First-principles data

Mg5SSe4 (R3m, no. 160)
functional: DFT (PBEsol)
elastic Debye temperature: 256.4 K

Rb2PdF5 (P4/mmm), -1.2% biaxial strain in the (100) plane
functional: BLYP
density of states within about 0.2 eV of the Fermi level: 0.066 states/eV per atom

Mg3BN3 (P4/mmm, no. 123), relaxed from P4/mmm
functional: AM05
remark: doubtful: the gap is so narrow that the bands may be inverted
hole mass (harmonic mean over directions): 1.032 m_e

purple plague (AuAl2), biaxially strained by -1.5% in the (111) plane
functional: EAM (force field)
energy relative to the unstrained cell: -6.650 meV/atom
mean in-plane stress, positive in tension: 2.470 GPa

GaAlB3N5 (R3m, no. 160), pressurized to 5 GPa
functional: DFT (LDA)
volume: 7.5 Å³ per atom

V6RhCo (Pm-3)
functional: DFT (r2SCAN)
density: 7.548 g/cm³
mean distance to the nearest neighbour: 2.382 Å
lattice constant a: 4.685 Å
mean distance from the Co site to its 12 nearest neighbours: 2.610 Å

HfRuIrAl (F-43m)
functional: PET-OMAD-S (machine-learned potential)
shear modulus (Hill average): 114.2 GPa
Young's modulus (Hill average): 291.5 GPa
elastic constant C11: 372.7 GPa
elastic constant C12: 140.1 GPa
elastic constant C44: 112.8 GPa
Poisson's ratio (Hill average): 0.277

Nb4C2SiSn (P-6m2, no. 187)
functional: MS2
density of states within about 0.2 eV of the Fermi level: 0.482 states/eV per atom

RhPdZnAl (P4mm), at 3 GPa
functional: hybrid DFT (HSE06)
remark: without LO-TO splitting
highest zone-center phonon frequency: 344 cm⁻¹

Sr2HgMoO6 (I4/m, no. 87)
functional: DFT (r2SCAN)
mean electron effective mass: 0.45 electron masses

In4B2As3Sb3 (P3m1, no. 156)
functional: r2SCAN+SOC
volume: 26.7 Å³ per atom

TiCu4 (I4/m)
functional: DFT (PBEsol)
density of states within about 0.2 eV of the Fermi level: 0.514 states/eV per atom
shear modulus (Hill average): 57.57 GPa
Young's modulus (Hill average): 154.6 GPa
elastic constant C11: 215.7 GPa
elastic constant C12: 121.1 GPa
elastic constant C13: 151.1 GPa

RuGa3 (P42/mnm)
functional: DFT (PBEsol)
formation energy: -0.37 eV per atom

La6MoO12 (R-3), at 4 GPa
functional: DFT (PBEsol)
lowest optical phonon at the zone centre (negative if imaginary): 87.58 cm⁻¹
mean electronic relative permittivity: 5.107
long-wavelength refractive index (mean over directions): 2.260
birefringence (extraordinary less ordinary index): -0.081

Zn2Sn (Fm-3m, no. 225)
functional: DFT (PBEsol)
remark: without LO-TO splitting
highest zone-center phonon frequency: 148 cm⁻¹

MgCd5S2Te4 (P3m1, no. 156)
functional: HISS
mean electron effective mass: 0.16 electron masses

Ca2La4Pd3Pt3 (I4/mmm, no. 139)
functional: DFT (LDA)
density of states within about 0.4 eV of the Fermi level: 0.583 states/eV per atom

Zr3PdZn2 (P4/mmm, no. 123)
functional: DFT (PBEsol)
density of states within about 0.2 eV of the Fermi level: 0.797 states/eV per atom
shear modulus (Hill average): 28.69 GPa
Young's modulus (Hill average): 80.07 GPa
elastic constant C11: 141.0 GPa
elastic constant C12: 122.0 GPa
elastic constant C13: 118.2 GPa

Al5C3N (P63mc, no. 186), ε_[11-20] = +1%, uniaxial
functional: hybrid DFT (HSE06)
theoretical band gap: 1.62 eV
measured: unstrained Al5C3N (alloy, P63/mmc): band gap 2.2 eV

TiTa3 (P4/nmm), on the lattice of TiV3
functional: DFT (r2SCAN)
density of states within about 0.2 eV of the Fermi level: 1.233 states/eV per atom

Ge4As7N (R3, no. 146)
functional: hybrid DFT (HSE06)
density of states within about 0.4 eV of the Fermi level: 0.279 states/eV per atom

In2AlGaN3P (Cm, no. 8)
functional: DFT (r2SCAN)
density of states within about 0.2 eV of the Fermi level: 0.078 states/eV per atom

YCo3B2 (P6/mmm), at 10 GPa
functional: HSEsol
volume: 9.9 Å³ per atom
measured: YCo3B2 (P6/mmm) at ambient pressure: volume 11.18 Å³/atom (diffraction)

h-MgO (P63/mmc), at 2 GPa
functional: r2SCAN+D4
volume: 10.7 Å³ per atom
measured: MgO (Fm-3m) at ambient pressure: volume 9.28 Å³/atom (77 K, diffraction)

SrZn2As2 (P-3m1, no. 164)
functional: SOGGA11-X
theoretical smallest direct gap: 2.706 eV

Sr2InSi (C2, no. 5)
functional: DFT (r2SCAN)
theoretical band gap: 0.00 eV

GaAl2N3 (Imm2, no. 44)
functional: DFT (r2SCAN)
shear modulus (Hill average): 125.5 GPa
Young's modulus (Hill average): 313.1 GPa
Poisson's ratio (Hill average): 0.247
Vickers hardness (empirical estimate): 18.95 GPa
longitudinal speed of sound in a polycrystal: 9.359 km/s

TaTi2CN2 (Cm, no. 8)
functional: DFT (LDA)
density of states within about 0.2 eV of the Fermi level: 0.866 states/eV per atom
largest spin moment on one atom: 0.000 μB

B2 ScRu (Pm-3m, no. 221)
functional: DFT (LDA)
density of states within about 0.4 eV of the Fermi level: 0.874 states/eV per atom
shear modulus (Hill average): 60.67 GPa
Young's modulus (Hill average): 162.6 GPa
elastic constant C11: 279.7 GPa
elastic constant C12: 114.0 GPa
elastic constant C44: 49.15 GPa
measured: Young's modulus 155 GPa (B2)

TaW2CN2 (Amm2, no. 38)
functional: DFT (r2SCAN)
formation energy: -0.50 eV per atom

TlTeS (P1, no. 1), biaxially strained by +2.25% in the (001) plane
functional: DFT (PBEsol)
theoretical band gap: 0.45 eV

K3Na6As2P (Immm, no. 71), +3% biaxial (010) strain at constant perpendicular cell length
functional: PET-OMat-S (machine-learned potential)
lowest optical phonon at the zone centre (negative if imaginary): 20.72 cm⁻¹